DFT results

## Ni3TeO6 (R3)
vdW-DF2 results
atomic volume: 11.4 A^3/atom
measured: volume = 10.37 Å³/atom (292 K, diffraction)

## rock salt TiN
B3LYP results
lattice parameter along the a axis: 4.248 Å
measured: a = 4.23 Å

## BiNbO4 (Pnna)
PBE0 results
static dielectric constant ε_0: 49.2
measured: static permittivity = 42.7 (ceramic, microwave, with 0.8 wt% V2O5 sintering aid, sintered 960 C)

## half-Heusler ErPdSb
OFR2 results
lattice parameter along the a axis: 6.469 Å
measured: a = 6.472 Å (single crystal, single-crystal X-ray diffraction)